Computed values

| formula | space group | case | measured | functional | computed band gap [eV] |
|---|---|---|---|---|---|
| La2ZrTiSi2 | #115 | - | - | PBEsol | 0.00 |
| Sc3Ru2Ir | #164 | - | - | HSE06 | 0.00 |
| HfPd3 | - | (0001) thin film, roughly 12 angstroms thick | - | HSE06 | 0.00 |
| NiAu2Sn4 | C2/m | (110) surface, 7.7 Å film | - | HSE12s | 0.00 |
| Pb2SnSTe2(11-20) surface | #164 | film thickness 6.6 Å | - | PBEsol | 0.00 |
| Ta6Ru5Rh | #12 | - | - | MS1 | 0.00 |
| TaRu | - | (010) thin film, thickness ≈ 10 Å, Ni substituted for the outermost Ru | - | HSE12s | 0.00 |
| Nb4CoRh3 | #42 | - | - | HSE06 | 0.00 |
| Ga3SiCP3 | #6 | - | - | B3LYP | 1.43 |
| Co3Cu2(10-11) surface | #166 | film thickness 6.4 Å | - | optB88-vdW | 0.00 |
| TiP2S6 | #146 | 2D sheet, 1-layer slab | - | HSE06+D3 | 2.40 |
| IrCo(10-11) surface | #166 | film thickness 4.5 Å | - | HSE06 | 0.00 |
| Ir2Co3Ag | #156 | - | - | HSE06 | 0.00 |
| Ti4NiGaN2(11-20) surface | #187 | film thickness 4.4 Å | - | PBEsol | 0.00 |
| ordered WS1.5Te0.5 | #12 | 2D sheet, 2-layer | - | HISS | 1.54 |
| MgCd3Zn2Te2Se4 | #8 | - | - | PBEsol | 0.76 |
| Au2Cu(0 0 1) surface | #139 | film thickness 11.0 Å | - | r²SCAN | 0.00 |
| TiTaCo2(1 1 0) surface | #123 | film thickness 4.0 Å | - | PBEsol | 0.00 |
| AgCuS | Pnma | (100) surface, 15.9 Å film | bulk AgCuS (room-temperature orthorhombic (beta), Cmc21): band gap 1.25 eV (powder, 300 K, diffuse reflectance) | sX-LDA | 0.86 |
| Zr4TiZn5 | P4/mmm | (101) surface, 12.7 Å film | - | r²SCAN | 0.00 |
| ZrGe3(0 0 1) surface | #63 | film thickness 7.6 Å | - | PBEsol | 0.00 |
| Li2ZrF6 | P-31m | (10-11) surface, 12.6 Å film | - | HSE06 | 8.69 |
| Mg2YPd4Al(11-20) surface | #166 | film thickness 11.3 Å | - | r²SCAN+D3(BJ) | 0.00 |
| RuO3 | #182 | - | - | HSE12 | 0.00 |